Calculated properties

* CaIrO3-type MgGeO3: SevenNet-0 (machine-learned potential) energy of formation -2.03 eV per atom [observed: MgGeO3 (phase not stated): formation enthalpy = -1208.3 kJ/mol (298 K)]
* tetragonal TiPtAuCu(100) (I-4m2), 7.8 Å slab: r2SCAN+SOC work function 5.04 eV
* tetragonal BaSrYTaO6 (I-4): DFT-HSE06 (remark: doubtful: the cell and its end members may not have kept one structure) energy of mixing from Ba2YTaO6 and Sr2YTaO6 in the I4/m structure 5.770 meV/atom
* chalcopyrite CuInS2 (I-42d): DFT-HSE06 energy of formation -0.64 eV per atom [observed: formation enthalpy = -222 kJ/mol, or -0.574 eV per atom (give or take 0.034, from 902 to 1,110 K, by Knudsen-cell mass spectrometry)]
* RhZnSb (F-43m), (110) surface, 17.1 Å film: r2SCAN+D3(BJ) density of states within about 0.2 eV of the Fermi level 0.518 states/eV per atom
* Mn3Fe4Co2Ni (Pmmm): MEAM (force field) volume 11.7 Å³ per atom
* monoclinic CsTlTeSe2(010) (C2/m), 8.1 Å slab: PBEsol+D3(BJ) electron affinity 3.41 eV
* tetragonal Ta2AuAl(100) (I4/mmm), 9.7 Å slab: DFT-HSE06 theoretical band gap 0.00 eV
* orthorhombic PtAg3Cu4 (Pmm2), Pd substitutional on Cu (site 1 of 4), 25% Pd-doped: DFT-r2SCAN density of states within about 0.4 eV of the Fermi level 0.342 states/eV per atom
* tetragonal ordered Na0.5Li0.5FeP (P4mm), Se substitutional on P (site 2 of 2), substitution level 1/8: DFT-PBEsol (remark: doubtful) density of states within about 0.4 eV of the Fermi level 0.484 states/eV per atom
* tetragonal CuSn4(101) (P4/nbm), 6.4 Å slab: HSEsol theoretical band gap 0.00 eV
* Ga6Se5S (Cm), sheet, 2 layers: HISS theoretical smallest direct gap 2.822 eV
* hexagonal SrMg6Zn4 (P-6m2): HSEsol theoretical band gap 0.00 eV
* cubic ZnCr2Se4 (Fd-3m): DFT-PBEsol energy of formation -0.55 eV per atom
* Cr4VTe8 (P-3m1), Sn substituting for Cr (8-fold site), 1 in 8: DFT-PBEsol lattice constant a 7.710 Å, lattice constant c 6.602 Å, mean distance from the doped site to its 8 nearest neighbours 3.236 Å, change in volume per atom 10.75 %
* CaNbB4, (11-20)-oriented film, ca. 8 Å thick: DFT-r2SCAN density of states within about 0.2 eV of the Fermi level 0.371 states/eV per atom
* Ge2SeTe (Pmc21), sheet, 2 layers: DFT-HSE06 (remark: doubtful: the cells may differ in a second way, such as a distortion that only some of them made, so their differences needn't come from the stated change) theoretical smallest direct gap 0.906 eV
* Pd6Au4MgAl (Amm2): DFT-PBEsol density of states within about 0.4 eV of the Fermi level 0.350 states/eV per atom, energy of mixing from Pd3Au2Al and Pd3Au2Mg in the Cmmm structure -1.826 meV/atom
* tetragonal AgBiSTe (P4/nmm): r2SCAN+SOC (remark: doubtful: it includes the strain energy of another functional's geometry) energy of formation -0.12 eV per atom
* monoclinic AsP (P2/m), 2D sheet, 2-layer: HSE06+D3(BJ) (remark: doubtful: this k-mesh is coarse for a metal) ionization potential 5.63 eV
* triclinic Y3TaO7 (P-1), P substitutional on O (site 1 of 7), substitution level 1/28: DFT-HSE06 lattice constant a 6.297 Å, lattice constant b 6.567 Å, lattice constant c 7.571 Å, mean distance from the doped site to its nearest neighbour 2.457 Å, change in volume per atom 2.558 %
* RhGaSb (F-43m), Al substituting for Sb, 1 in 8: DFT-r2SCAN lattice constant a 6.097 Å, mean distance from the doped site to its 4 nearest neighbours 2.592 Å, change in volume per atom -1.382 %
* orthorhombic Ag3PSe4 (Pmn21), Nb substitutional on Ag (site 2 of 2), substitution level 1/12: DFT-r2SCAN (remark: doubtful: it includes the strain energy of another functional's geometry) substitution energy -0.07 eV
* cubic Mn3Co (Fm-3m): DFT-r2SCAN volume 13.4 Å³ per atom
* rhombohedral AuCoS2(10-10) (R-3m), 5.7 Å slab: mTASK work function 4.88 eV
* rhombohedral TiCoSi4(11-20) (R-3m), 5.4 Å slab: optB86b-vdW theoretical band gap 0.00 eV
* cubic HfV2O7 (Pa-3), Lu substitutional on Hf, substitution level 1/4: DFT-HSE06 net spin moment of the cell 1 μB, largest spin moment on one atom 0.073 μB
* tetragonal TiNb2Ga4(101) (I4/mmm), 4.2 Å slab: MACE-MPA-0 (machine-learned potential) surface energy 1.24 J/m²
* hexagonal Cd3S2Se(10-10) (P63mc), 3.6 Å slab: HSE12s ionization potential 6.24 eV
* tetragonal Ga2SSe2 (I41md), neutral Ga self-interstitial, simulation box of 50 atoms: DFT (LDA) theoretical widest gap near the Fermi level 1.706 eV, theoretical gap between filled and empty levels 0.000 eV
* orthorhombic La2PdCu(010) (Amm2), 3.9 Å slab: DFT-PBEsol surface energy 1.02 J/m²
* Fe2GaSi (P4/mmm), Al substituting for Fe, 1 in 16: DFT-PBEsol substitution energy 1.30 eV